When MnMgSi2O6 (space group C2/c, No. 15) is calculated with HSE06 hybrid DFT, the calculated lowest direct bandgap is 4.64 eV.
When TiCa2O4 (space group P21/c, No. 14) is calculated with HSE06 hybrid DFT, the calculated lowest direct bandgap is 6.02 eV and the calculated band gap in the presence of spin-orbit coupling is 5.96 eV.
When CdCa5Se6 (space group C2/m, No. 12) is calculated with HSE06 hybrid DFT, the calculated lowest direct bandgap is 2.98 eV, the calculated band gap in the presence of spin-orbit coupling is 2.84 eV and the calculated SOC-corrected minimum direct gap is 2.84 eV.
We ran HSE06 hybrid DFT on cubic dirubidium selenide and found that its calculated lowest direct bandgap is 3.07 eV and its calculated band gap in the presence of spin-orbit coupling is 2.64 eV.
We ran HSE06 hybrid DFT on NaPb2LaBr8 (space group P2/m) and found that its calculated lowest direct bandgap is 4.04 eV, its calculated band gap in the presence of spin-orbit coupling is 3.33 eV and its calculated SOC-corrected minimum direct gap is 3.33 eV.
In the lab, Bi2LaO4Cl (P21/c) shows a band gap of 2.79 eV (powder, optical absorption edge). We ran HSE06 hybrid DFT on Bi2LaO4Cl (space group P4/mmm, No. 123) and found that its calculated lowest direct bandgap is 2.76 eV, its calculated band gap in the presence of spin-orbit coupling is 2.01 eV and its calculated SOC-corrected minimum direct gap is 2.59 eV.
When Fr2YInI6 (space group Fm-3m) is calculated with HSE06 hybrid DFT, the calculated lowest direct bandgap is 2.96 eV, the calculated band gap in the presence of spin-orbit coupling is 2.88 eV and the calculated SOC-corrected minimum direct gap is 2.88 eV.
We ran HSE06 hybrid DFT on RbSnPO4 (space group P21/m) and found that its calculated lowest direct bandgap is 4.76 eV, its calculated band gap in the presence of spin-orbit coupling is 4.46 eV and its calculated SOC-corrected minimum direct gap is 4.75 eV.
When Cu2PtBr5 (space group P1) is calculated with HSE06 hybrid DFT, the calculated lowest direct bandgap is 0.96 eV.
When TaAcCeN4 (space group Cmcm, No. 63) is calculated with r2SCAN meta-GGA, the calculated lowest direct bandgap is 0.59 eV and the calculated band gap in the presence of spin-orbit coupling is 0.48 eV.
We ran HSE06 hybrid DFT on MnRb2Se2S (space group P-1, No. 2) and found that its calculated lowest direct bandgap is 1.04 eV.
When C10H9F2N3O (space group P-1, No. 2) is calculated with HSE06 hybrid DFT, the calculated lowest direct bandgap is 4.61 eV and the calculated band gap in the presence of spin-orbit coupling is 4.61 eV.
We ran HSE06 hybrid DFT on Mo2FeBaO8 (space group C2/m, No. 12) and found that its calculated lowest direct bandgap is 2.39 eV.
We ran r2SCAN meta-GGA on NaSr2TcH6 (space group Fm-3m) and found that its calculated lowest direct bandgap is 1.89 eV.
We ran HSE06 hybrid DFT on C13H10N4O (space group P-1) and found that its calculated lowest direct bandgap is 4.10 eV and its calculated band gap in the presence of spin-orbit coupling is 4.03 eV.
Experimentally, La2ZnTiO6 (P21/c) has a band gap of 3.9 eV (powder, diffuse reflectance). We ran HSE06 hybrid DFT on double perovskite lanthanum zinc titanate and found that its calculated lowest direct bandgap is 4.69 eV and its calculated band gap in the presence of spin-orbit coupling is 4.69 eV.